| formula | space group | case | theory | result | observed |
|---|---|---|---|---|---|
| C1 Ca1 | C2/m, monoclinic | scheme: MBD-FI, parts: layers | HSE06+TS | E_exf (HSE06+TS) 109.6 meV/Å^2 | - |
| MgZnSeS | P3m1 | (10-10) surface | r2SCAN | surface energy γ 0.51 J m-2 | - |
| Cu2O | Fm-3m | - | r2SCAN | E_f 0.06 eV per atom | Cu2O (cubic, Pn-3m): formation enthalpy -168.6 kJ/mol, or -0.5825 eV/atom |
| Cd1 Cu2 S2 Se2 Sn1 | C2, monoclinic | - | the study of doping limits (r2SCAN, against HSE06's band edges) | n-type dopability limit below the conduction-band minimum (CBM) 0.153 eV; E_pin(p-type) − E_VBM 0.12 eV | - |
| As3 Ge2 Sb1 Zn2 | C2, monoclinic | (111̄)-oriented surface | r2SCAN+rVV10 | surface energy γ 0.78 J m-2 | - |
| TiTc2Sb | Fm-3m | (210) surface | r2SCAN+rVV10 | vacuum work function 4.29 eV | - |
| CoGa2Al6 | P-62m | (10-10) surface, no spin | r2SCAN | surface energy γ 0.93 J m-2 | - |
| F2 Sr2 Te1 | I4/mmm, tetragonal | - | PBEsol ΔSCF, scaled to measurement | estimated lowest 4f→5d absorption energy of Ce³⁺ 3.23 eV | - |